Simulation summary

Task: estimate the mBEEF result for Hf₂TeSe₄S₂ (C2, No. 5).
Answer: theoretical energy band gap 1.79 eV

Task: estimate the HSEsol result for disilver selenide (Ag₂Se) (Cmcm, No. 63) (cell parameters taken from Ag₂S).
Answer: theoretical energy band gap 1.58 eV
In experiments on unstrained Ag2Se (P212121), the band gap is 0.08 eV (293 K).

Q: What does DFT-PBEsol give for BaCaTe₂ (P4/mmm, No. 123)?
A: The theoretical energy band gap is 1.39 eV.

Task: estimate the vdW-DF3-opt1 result for SrZn₂Ga₃ (P6/mmm, No. 191).
Answer: theoretical energy band gap 0.00 eV

Q: What does HISS give for TiNiGe (Pnma, No. 62) (under biaxial strain of +0.75% in the (001) plane)?
A: The theoretical energy band gap is 0.00 eV.

Q: What does DFT-HSE06 give for V₅Cr (P4/mmm, No. 123)?
A: The theoretical energy band gap is 0.00 eV.

Task: estimate the DD-RSH-CAM result for Al₄SnSiTe₂ (I-4, No. 82).
Answer: theoretical energy band gap 1.51 eV

Task: estimate the DFT-HSE06 result for Ti₃Zr (Cmmm, No. 65) (cell parameters taken from Sc₃Zr).
Answer: theoretical energy band gap 0.00 eV
When unstrained Ti0.75Zr0.25 (alloy, α (hcp), P63/mmc) is measured, the band gap is 0 eV (a metal, no gap).

Q: What does DD-RSH-CAM give for CdI2-type SiS2 (P-3m1) (at 4.5 GPa)?
A: The theoretical energy band gap is 2.09 eV.

Task: estimate the HISS result for Sc₂NiGa₃ (P3m1, No. 156).
Answer: theoretical energy band gap 0.00 eV

Task: estimate the GW (G0W0@r2SCAN) result for rubidium iodate (RbIO₃) (Pmn2₁, No. 31).
Answer: theoretical energy band gap 3.95 eV
In the lab, RbIO3 (R3m) shows an optical gap of 4.0 eV (at an unstated temperature).

Task: estimate the BEEF-vdW result for MoW₂N₆ (C222, No. 21).
Answer: theoretical energy band gap 0.69 eV

Q: What does DFT-HSE06 give for L12 titanium trialuminide?
A: The theoretical energy band gap is 0.00 eV.
In experiments on TiAl3 (phase not stated), the band gap is 0 eV (metallic, no gap).

Task: estimate the DD-r2SCANH result for pseudobrookite-type dialuminium titanium pentaoxide (under biaxial strain of +1.5% in the (100) plane).
Answer: theoretical energy band gap 5.97 eV

Q: What does rSCAN give for Hf2SnGeO8 (Cmmm)?
A: The theoretical energy band gap is 2.63 eV.

Q: What does evGW0@r2SCAN give for Ag₂Ga₂SeSTe₂ (C2, No. 5)?
A: The theoretical energy band gap is 1.45 eV.